First-principles data

Compound	Symmetry	Case	Method	Remark	Result	measured
Ba2TiMoO6	I4/mmm	on the lattice of Sr2TiMoO6	r2SCAN	-	density of electronic states g(E) within roughly 0.2 eV on either side of the Fermi level 0.320 states/eV per atom	-
NiAs-type nickel monotelluride	-	under biaxial strain of +1% in the (0001) plane, other dimensions fixed	MACE-MPA-0 (machine-learned potential)	-	E_strain 2.559 meV atom⁻¹; average in-plane normal stress (+ tensile, − compressive) 2.139 GPa	-
Ga1 In2 Sb3	No. 44	uniaxially strained by -3% along [010]	r2SCAN	-	E_strain 6.838 meV atom⁻¹; axial stress under uniaxial loading (tensile positive) -2.195 GPa	-
beta-FeB	Pnma	-	PBE	-	V/N 8.0 Å³ per atom	volume = 8.23 Å³/atom (300 K, diffraction)
Al6 Pd1 Zn1	No. 47	-	PBEsol	-	E_f -0.21 eV per atom	-
MgPbN2	P3m1	at 12 GPa	PBE+D3(BJ)	-	V/N 13.9 Å³ per atom	-
ScCu2InO4	C2/m	+1.5% uniaxial strain along [001], other dimensions held	GLLB-SC	doubtful	orientationally averaged effective hole mass (harmonic average) 3.487 m_0	-
alpha-elemental tin	-	at 3 GPa	PBE	-	V/N 34.3 Å³ per atom	Sn (Fd-3m) at ambient pressure: volume = 34.19 Å³/atom (diffraction)
Ni3Sb	Pm-3m	-	CHGNet 0.3.0 (machine-learned potential)	-	V/N 12.9 Å³ per atom	Ni3Sb (Pmmn): volume = 13.02 Å³/atom (diffraction)
InS (indium(II) sulfide)	-	two-dimensional (2D) nanosheet, uniaxial strain εyy = -0.75%, y in-plane and ⊥ shortest lattice vector	HSE06@PBE	-	theoretical energy gap 2.86 eV	-
monoclinic indium(II) selenide	-	at 0.5 GPa	PBE+D3(BJ)	doubtful: this method may have relaxed the cell to another structure than the given one	a-axis length 12.17 Å; lattice parameter b 4.132 Å; c-axis length 4.155 Å; ρ 6.568 g cm⁻³; average nearest-neighbor distance 2.676 Å; shortest Se–X distance (X in the first shell) 2.676 Å	InSe (phase not stated) at ambient pressure: density = 5560 kg/m³
FePtNi	P3m1	+1% biaxial strain in the (0001) plane	PET-OMat-S (machine-learned potential)	-	V/N 13.2 Å³ per atom	-